Computed values

LiCrO2 [C2/m], +1.5% biaxial strain in the (001) plane by MACE-MPA-0 (machine-learned potential) (remark: doubtful) → cell volume per atom 9.4 Å3/atom; vs expt.: unstrained LiCrO2 (R-3m): volume 8.76 Å³/atom (diffraction)
GePbC<sub>2</sub> [P3m1], at 4 GPa by rev-vdW-DF2 → cell volume per atom 14.8 Å3/atom
Ti2V6C4AsP3 [Cm] by SevenNet-0 (machine-learned potential) → cell volume per atom 11.8 Å3/atom
K<sub>2</sub>BaIrO<sub>5</sub> [Immm], at 8 GPa by CHGNet 0.3.0 (machine-learned potential) → cell volume per atom 15.1 Å3/atom